DFT results

## HfSnO4 (Cmmm), temperature: 300
Boltzmann equation in PET-MAD, on a structure that the potential relaxed and DFT didn't results
wave-like tunneling fraction of κL at 300 K from the Boltzmann transport equation with a machine learning potential: 0.66 %
MLIP-BTE ratio of four-phonon to total scattering for heat-conducting modes at T = 300 K: 3.5 %
mean free path above which phonons carry half of the heat at 300 K (Boltzmann transport, machine-learned potential): 69.2 nm
phonon thermal conductivity along a at 300 K from the BTE with MLIP force constants: 27.12 W/m·K
κph,b (300 K, MLIP + BTE): 25.32 W/m·K
lattice thermal conductivity κL in the c direction at 300 K from the phonon BTE with a machine learning interatomic potential: 44.21 W/m·K

## R-diniobium pentoxide
DFT (r2SCAN) results
r2SCAN-BTE phonon thermal conductivity at 300 K, maximised over all directions: 10.66 W/m·K

## orthorhombic Ca2LaRh (Cmcm)
DFT (r2SCAN) results
density: 4.19 g/cc
energy above the convex hull of competing phases: -5 meV/atom
cohesive energy per atom: 3.80 eV atom⁻¹
DOS at EF: 0.49 per eV per atom

## monoclinic Ca2O6RuY (Pc)
DFT (r2SCAN) results
magnetic moment: 0.00 μB per atom

## hexagonal Sn3Zr5 (P6_3/mcm)
r²SCAN+rVV10 results
formation energy: -0.67 eV atom⁻¹
expt.: formation enthalpy = -569.6 kJ/mol, or -0.7379 eV/atom (direct synthesis calorimetry)

## BaB4O7 (Pmn21)
hybrid DFT (HSE06) results
atomic volume: 8.8 Å^3/atom

## hexagonal In3Sc5 (P6_3/mcm)
Meep, on r²SCAN results
365 nm extinction ratio as a wire-grid polarizer: 17.9 dB
365 nm transmittance as a wire-grid polarizer: 64 %

## monoclinic lutetium hafnate (C2/m)
hybrid DFT (HSE06) results
calculated direct gap Eg^dir: 5.97 eV

## Al8SiO14 (Cm), temperature: 300
Boltzmann equation in r²SCAN results
isotropic average of the lattice thermal conductivity at 300 K at the r2SCAN level: 16.81 W/m·K
smallest principal value of the lattice thermal conductivity tensor at 300 K from the Boltzmann transport equation with r²SCAN: 9.58 W/m·K
max-to-min anisotropy ratio of the phonon thermal conductivity at 300 K from r²SCAN BTE calculations: 3.18
mean relative phonon linewidth at 300 K (BTE, r2SCAN): 0.90 %
off-diagonal share of the lattice thermal conductivity at 300 K from r2SCAN Boltzmann transport: 4.00 %

## orthorhombic LiSbYb (Pnma)
r²SCAN+rVV10 results
compression modulus: 43 GPa

## monoclinic Cu2S2SiTe2Zn (C2)
r²SCAN+rVV10 results
atomic volume: 21.6 Å^3/atom

## Ba2GeSe2S2 (Ama2)
PBEsol, with the gap widened to HSE06's results
ion-clamped dielectric constant (Eg increased to the HSE06 value): 5.0
static permittivity εs (HSE06-corrected band gap): 11.6

## Li2Cu5Si4O14 (P-1)
r²SCAN+U results
remark: without scattering by spins
κph,a (300 K, r2SCAN+U BTE): 3.73 W/m·K
b-axis lattice thermal conductivity κl at T = 300 K from Boltzmann transport theory at the r²SCAN+U level: 3.57 W/m·K
κph ∥ c (300 K, BTE, r2SCAN with Hubbard U): 4.01 W/m·K
lattice thermal conductivity along the most conductive direction at 300 K (BTE, r2SCAN+U): 5.98 W/m·K
directionally averaged isotopically pure lattice thermal conductivity κ_lat at 300 K from the Boltzmann transport equation with r²SCAN+U: 4.38 W/m·K

## trigonal ordered HgTe0.8S0.2 (P3m1)
hybrid DFT (HSE06) results
hole Fermi surface complexity factor (HSE06): 1.1
mh* in the lightest direction (HSE06): 0.24 m0
largest principal hole effective mass (HSE06): 1.16 m0
min[E_VB1(k) − E_VB2(k)] for the top two valence bands near the VBM (HSE06): 0.02 eV
assured hole Fermi surface complexity factor (HSE06): 1.1
assured m*_DOS,h (HSE06): 0.35 m0

## orthorhombic As2BaZn2 (Pnma)
HSE06+D3 results
atomic volume: 22.1 Å^3/atom
expt.: volume = 23.19 Å³/atom (diffraction)

## tetragonal HfMgN2 (I4_1/amd)
a photodiode's simulation (drift-diffusion, with HSE06's gap and carriers and r²SCAN's spectrum) results
remark: for evenly absorbed light, since the calculation absorbs none
photodiode f_3dB: 59.73 GHz
saturation photocurrent density: 55697.6 A/cm²